We ran PBEsol on CuAu-I AlGaAs2 (-0.75% biaxial strain parallel to (100)) and found that its calculated smallest direct gap is 1.001 eV.
When Al2GaScN4 (R3m) (+2.25% biaxial strain parallel to (0001)) is calculated with AM05, the calculated smallest direct gap is 2.600 eV.
We ran MS-B86bl on MgPb3Se4 (P4/mmm) and found that its calculated smallest direct gap is 0.422 eV.
We ran DD-r2SCANH on skippenite (Bi2Se2Te) (-0.75% biaxial strain parallel to (0001)) and found that its calculated smallest direct gap is 1.257 eV. When unstrained Bi2Se2Te (alloy, R-3m) is measured, the band gap is 0.25 eV (ARPES at 10-80 K).
We ran HSE06 on AuLa2LiO2Se2 (P-4m2) and found that its calculated smallest direct gap is 2.164 eV.
We ran rSCAN on chalcopyrite MgSiAs2 (I-42d) and found that its calculated smallest direct gap is 1.508 eV. In the lab, it shows a band gap of 1.83 eV.
When Ba3B2Ti3O12 (P-62m) (+0.8% biaxial strain in the (0001) plane) is calculated with HSE06, the calculated smallest direct gap is 4.156 eV.
When ScAlN2 (R3m) (+3% biaxial strain in the (0001) plane) is calculated with r2SCAN, the calculated smallest direct gap is 3.431 eV.
When chalcopyrite AgGaSe2 (I-42d) (+2.4% uniaxial strain along [110], other dimensions held) is calculated with optB86b-vdW, the calculated smallest direct gap is 0.188 eV. When unstrained AgGaSe2 (chalcopyrite, I-42d) is measured, the band gap is 1.83 eV (300 K).
When ScAlNAs (R3m) is calculated with HISS (remark: doubtful), the calculated smallest direct gap is 0.241 eV.
When HgZn3Se2Te2 (P3m1) (+3% uniaxial strain along [11-20]) is calculated with TPSSh, the calculated smallest direct gap is 0.397 eV.
When IrSr2H5 (I4mm) is calculated with HSE06, the calculated smallest direct gap is 1.252 eV and the hole mass (harmonic mean over directions) is 0.882 m_e.
We ran r2SCAN on Zn5Cd2MgO8 (P3m1) and found that its calculated smallest direct gap is 0.725 eV.
When WScN3 (P21/m) is calculated with B3PW91, the calculated smallest direct gap is 2.436 eV.
We ran HSE06 on AlIn7Sb8 (F-43m) and found that its calculated smallest direct gap is 0.544 eV.
We ran PBE0-1/3 on GaInS3 (Cmc21) and found that its calculated smallest direct gap is 4.203 eV. Experiment gives GaInS3 (P61) a band gap of 2.73 eV (imaging spectroscopic ellipsometry).
We ran r2SCAN+D3(BJ) on GaInI6 (C2) and found that its calculated smallest direct gap is 1.646 eV.
We ran HSE06 on ZnCdMgO3 (P-3m1) (-2% strain applied along the [0001] axis) and found that its calculated smallest direct gap is 2.783 eV.
We ran r2SCAN on NbScO4 (I41/a) (in the unit cell of LuNbO4) and found that its calculated smallest direct gap is 3.923 eV. When unstrained NbScO4 (monoclinic wolframite-type, P2/c) is measured, the band gap is 4.8 eV (powder, UV-vis diffuse reflectance).
When SnHgLi2SeTe3 (Cm) is calculated with HSE06, the calculated smallest direct gap is 1.268 eV.
We ran DD-r2SCANH on LiSc2NbO6 (R3) and found that its calculated smallest direct gap is 6.424 eV.
We ran r2SCAN0 on anti-Ruddlesden-Popper Ca4Sb2O (I4/mmm) (in the unit cell of Ca4Bi2O) and found that its calculated smallest direct gap is 2.888 eV.
When YAlH6 (R-3m) is calculated with HSE06 (remark: doubtful), the calculated smallest direct gap is 2.295 eV.
When Sc3LaN4 (P-43m) is calculated with MN15, the calculated smallest direct gap is 4.578 eV.